orthorhombic MnFeO(BO3) (Pnma), (12-1) facet by r2SCAN+U => valence band maximum below the vacuum level 5.10 eV
Zr2TiO6 (P42/mnm) by G0W0 with spin-orbit coupling => computed E_g 4.47 eV
monoclinic Ca2Ge3O8 (C2/m) by HSE06 with spin-orbit coupling => computed E_g 5.06 eV
beta-Ca3Al2N4 by r2SCAN+rVV10 => volume 13.2 A^3/atom [experimental value: volume = 13.42 Å³/atom (293 K, diffraction)]
tetragonal AgCd2AlTe4 (I-4) by HSE06 => computed direct band gap 1.70 eV, computed electronic band gap E_g with SOC included 1.44 eV
SrNi2Pt3 (P6/mmm), (11-21) surface by r²SCAN => E_vac − E_F 4.17 eV
cubic Ga4SnS4 (Pa-3) by r²SCAN => shear elastic modulus 30 GPa, modulus of elasticity 72 GPa
tetragonal RhAg8 (I4/mmm), (110) facet by RPBE => DFT-RPBE adsorption energy E_ads of O 2.104 eV, adsorption energy of OOH calculated with the RPBE functional 3.89 eV, energy of adsorption of O minus that of OOH using the Hammer–Hansen–Nørskov revised PBE (RPBE) functional -1.78 eV
CaCrO4 (I41/amd) by QSGW with the vertex => vertex-corrected QSGW band gap 5.43 eV, minimum vertical gap E_g,dir at the vertex-corrected QSGW level 5.43 eV
α-Sr2P2O7 by HSE06 => computed E_g 7.04 eV
cubic Mg2Si by r²SCAN => mean surface energy of the equilibrium morphology 0.669 J m⁻², percentage of total facet area from the dominant form in the equilibrium morphology 100 %, flatness of the Wulff polyhedron 1, elongation of the equilibrium morphology 1, Wulff shape sphericity Ψ 0.85, E_form (5 nm NP) -0.078 eV/atom
Cu16Fe8CrSi7Se32 (C2) by r²SCAN => volume 21.1 A^3/atom